Computed values

| crystal | symmetry | system | theory | remark | result | expt. |
|---|---|---|---|---|---|---|
| Au7Cu3 | C2 | -1.5% biaxial strain in the (100) plane | PBE+D3(BJ) | doubtful: the k-mesh, or the interpolation on it, may be too coarse | DOS within ~0.2 eV of EF 0.300 states/eV per atom | - |
| Sr3SeTe2 | P-6m2 | - | GGA-PBEsol | - | atomic volume 34.1 Å3/atom | - |
| Sb | P4/mmm | - | WC | - | DOS within ~0.4 eV of EF 0.510 states/eV per atom | - |
| ZrTiO4 | Cmmm | -0.5% biaxial strain in the (001) plane | GGA-PBEsol | - | harmonic mean of the directional hole effective masses 1.946 m_e; energy relative to the unstrained structure 0.760 meV per atom; average in-plane stress (tensile positive) -1.804 GPa | - |
| ZrNb2N3 | Immm | -2.4% biaxial strain in the (100) plane | BLYP | - | atomic volume 11.5 Å3/atom | - |
| ScInN2 | P3m1 | - | DFT-LDA | - | average electron effective mass 0.53 m_e | - |
| CuV2As2O10 | P21/c | - | PBE+U | - | atomic volume 12.7 Å3/atom | - |
| CdCl2 | R-3m | +4.5% isotropic strain within the (0001) plane | GW (G₀W₀@PBE) | - | calculated minimum vertical band gap 4.954 eV | unstrained CdCl2 (R-3m): band gap = 6.4 eV (single crystal, near-normal-incidence reflectance) |
| GeSi2S6 | C222 | - | HSE06@PBE | - | calculated band gap 2.27 eV | - |
| HfTiC2 | Pmmn | - | PET-OMAD-S (machine-learned potential) | - | Hill-averaged shear modulus GH 164.0 GPa; VRH-averaged elastic modulus E 401.8 GPa | - |
| fcc La | - | - | GGA-PBEsol | - | bulk modulus 26 GPa | bulk modulus = 24.8 GPa (fcc) |
| La2FeAlO6 | R-3 | +0.75% isotropic strain within the (0001) plane | CHGNet 0.3.0 (machine-learned potential) | not the ground state | atomic volume 11.9 Å3/atom | - |
| SiO2 | C2221 | +2% uniaxial strain parallel to [001] | BKS (force field) | - | atomic volume 15.2 Å3/atom | unstrained SiO2 (C2221): volume = 15.08 Å³/atom (diffraction) |
| Ti3AlC2 | P63/mmc | +1% uniaxial strain parallel to [11-20] | GGA-PBE | - | DOS within ~0.4 eV of EF 0.323 states/eV per atom; energy relative to the unstrained structure 1.248 meV per atom; uniaxial tensile stress (negative in compression) 3.162 GPa | - |
| Zr2Ti2NbN5 | Immm | at 16 GPa | SevenNet-l3i5 (machine-learned potential) | - | atomic volume 10.4 Å3/atom | - |
| ReSSe | P3m1 | - | DFT-LDA | - | atomic volume 17.4 Å3/atom | - |
| NbTi2Si2Ge | P2/m | +3% isotropic strain within the (001) plane | GGA-PBEsol | - | DOS within ~0.2 eV of EF 0.582 states/eV per atom; energy relative to the unstrained structure 18.29 meV per atom; average in-plane stress (tensile positive) 6.573 GPa | - |
| HfZrO4 | P-4m2 | +2.4% isotropic strain within the (100) plane | GW (G₀W₀@PBE) | - | calculated band gap 5.83 eV | - |
| WMo2 | Fmmm | +1.5% isotropic strain within the (001) plane | SevenNet-l3i5 (machine-learned potential) | without LO-TO splitting | highest optical phonon frequency at Γ 215 cm-1 | - |
| MgSO4 | Cmcm | +5.4% shear strain between [010] and [100] | HSE06@PBE | - | calculated minimum vertical band gap 7.509 eV | - |
| NbTi3O8 | Cm | - | GGA-PBE | - | DOS within ~0.4 eV of EF 0.329 states/eV per atom | - |
| MgZnO2 | R-3m | ε = -3% along [0001], all other strain components zero | GGA-PBEsol | - | energy relative to the unstrained structure 9.125 meV per atom; uniaxial tensile stress (negative in compression) -9.961 GPa | - |
| Ca2CdGe | Fmmm | +1% uniaxial strain parallel to [001] | PET-OMat-S (machine-learned potential) | - | energy relative to the unstrained structure 0.384 meV per atom; uniaxial tensile stress (negative in compression) 0.432 GPa | - |
| Na4Cl3Br | I4/mmm | - | r²SCAN | doubtful: it includes the strain energy of another functional's geometry | formation energy per atom -2.04 eV/atom | - |